r2SCAN run on Cs2CdTiO4 (I-4) finished: mean atomic volume = 20.3 Å^3/atom
r2SCAN run on magnesium aluminate (I-42d, No. 122) finished: mean atomic volume = 13.0 Å^3/atom; vs expt.: MgAl2O4 (Fd-3m): volume 9.45 Å³/atom (diffraction)
r2SCAN+D4 run on LuSc2N2 (P-3m1) finished: mean atomic volume = 14.8 Å^3/atom
r2SCAN run on K3SrO (Cmcm, No. 63) finished: mean atomic volume = 53.1 Å^3/atom
r2SCAN+rVV10 run on W2B3 (R-3m, No. 166) finished: mean atomic volume = 10.1 Å^3/atom
r2SCAN run on ScHfZrN3 (P3m1) finished: mean atomic volume = 11.7 Å^3/atom
r2SCAN run on Nb12Ge3Sb (Fm-3) finished: mean atomic volume = 17.4 Å^3/atom
r2SCAN run on Ca2Zr3C2O3 (R-3m, No. 166) finished: mean atomic volume = 13.2 Å^3/atom
HSE06+D3 run on KLiTe (P6_3/mmc, No. 194) finished: mean atomic volume = 28.3 Å^3/atom; vs expt.: KLiTe (P4/nmm): volume 30.12 Å³/atom (diffraction)
r2SCAN+rVV10 run on (C2H6)(CH4)(HCl)2(PCl2F) (P1) finished: mean atomic volume = 14.0 Å^3/atom
r2SCAN run on Sr4TiTa3O12 (Cmmm, No. 65) finished: mean atomic volume = 12.9 Å^3/atom
r2SCAN run on Ho2ZnIn3 (P3m1) finished: mean atomic volume = 23.5 Å^3/atom